- PtGe₂ [Pnnm]: DFT (PBEsol) unit-cell edge length a 5.774 angstrom, b-axis length 6.219 angstrom, unit-cell edge length c 2.913 angstrom; vs experimental value: a = 5.779, b = 6.197, c = 2.914 Å (diffraction, on the paper's own axes)
- TiTaSi₄ [F222]: DFT (PBE) unit-cell edge length a 4.813 angstrom, b-axis length 8.328 angstrom, unit-cell edge length c 8.635 angstrom, ρ_calc 6.547 g/cc, mean nearest-neighbour distance 2.549 angstrom, shortest nearest-neighbor distance 2.530 angstrom
- ordered In₀.₅Al₀.₅P [P3m1], point defect Sn_Al (site 1 of 2), 1 in 8: DFT (PBE) unit-cell edge length a 4.080 angstrom, unit-cell edge length c 13.32 angstrom, average bond length at the dopant site (4 nearest neighbors) 2.619 angstrom, atomic volume change ΔΩ/Ω0 1.950 %
- HfZrSSe₂Te, 2D form: r2SCAN meta-GGA unit-cell edge length a 3.812 angstrom, b-axis length 6.603 angstrom, mean nearest-neighbour distance 2.643 angstrom, z_max − z_min of the atomic positions 3.365 angstrom, average bond length from Hf to its 6 closest atoms 2.688 angstrom, average bond length from Zr to its 6 closest atoms 2.726 angstrom
- Ge3Si5 [P3m1]: DFT (PBEsol) unit-cell edge length a 3.886 angstrom, unit-cell edge length c 12.81 angstrom
- InGaZnO₄ [R3m]: DFT (PBE) unit-cell edge length a 3.361 angstrom, unit-cell edge length c 26.15 angstrom
- Cd₄Zn₄SeTe₇ [Pm], point defect Al_Zn (site 2 of 4), 12.5% Al: DFT (PBE) unit-cell edge length a 10.71 angstrom, b-axis length 4.515 angstrom, unit-cell edge length c 10.74 angstrom, average bond length at the dopant site (4 nearest neighbors) 2.713 angstrom, atomic volume change ΔΩ/Ω0 1.314 %
- TiSiO₄ [Pmc2₁]: r2SCAN meta-GGA unit-cell edge length a 5.629 angstrom, b-axis length 7.530 angstrom, ρ_calc 2.141 g/cc, mean nearest-neighbour distance 1.679 angstrom, shortest nearest-neighbor distance 1.615 angstrom
- YAlO₃ [Imma], point defect La_Y, 1 in 8: r2SCAN meta-GGA unit-cell edge length a 5.224 angstrom, b-axis length 7.428 angstrom, unit-cell edge length c 5.264 angstrom, average bond length at the dopant site (5 nearest neighbors) 2.433 angstrom, atomic volume change ΔΩ/Ω0 1.062 %
- Zr₈N₅ [P4̄m2], point defect Sn_Zr (site 1 of 4), 6.25% Sn: r2SCAN meta-GGA unit-cell edge length a 4.572 angstrom, unit-cell edge length c 9.411 angstrom, average bond length at the dopant site (4 nearest neighbors) 2.467 angstrom, atomic volume change ΔΩ/Ω0 1.042 %
- ordered Sn₀.₅Si₀.₅, film, in (100) orientation,, about 11 Å thick: DFT (PBE) unit-cell edge length a 3.043 angstrom, b-axis length 5.359 angstrom, mean nearest-neighbour distance 2.745 angstrom, z_max − z_min of the atomic positions 8.261 angstrom
- zinc-blende GaSb [F-43m], Mg substituting for Ga, 1 in 16: DFT (PBE) unit-cell edge length a 6.225 angstrom, average bond length at the dopant site (4 nearest neighbors) 2.774 angstrom, atomic volume change ΔΩ/Ω0 0.678 %
- SiC [P3m1], point defect B_C (site 3 of 5), 5% B: DFT (PBEsol) unit-cell edge length a 3.090 angstrom, unit-cell edge length c 12.71 angstrom, average bond length at the dopant site (4 nearest neighbors) 1.948 angstrom, atomic volume change ΔΩ/Ω0 1.081 %
- B-Ta₂O₅: r2SCAN meta-GGA unit-cell edge length a 12.85 angstrom, b-axis length 4.873 angstrom, unit-cell edge length c 5.542 angstrom; vs experimental value: a = 12.785, b = 4.854, c = 5.528 Å (X-ray powder diffraction, on the paper's own axes)
- V, film, in (110) orientation,, about 11 Å thick: DFT (PBE) unit-cell edge length a 2.998 angstrom, b-axis length 4.240 angstrom, mean nearest-neighbour distance 2.527 angstrom, z_max − z_min of the atomic positions 8.262 angstrom
- NbTi₇Si₈ [Pmmm], point defect Zr_Ti (site 2 of 5), 1 in 14: DFT (PBE) unit-cell edge length a 4.331 angstrom, b-axis length 7.288 angstrom, unit-cell edge length c 7.607 angstrom, average bond length at the dopant site (12 nearest neighbors) 2.853 angstrom, atomic volume change ΔΩ/Ω0 1.664 %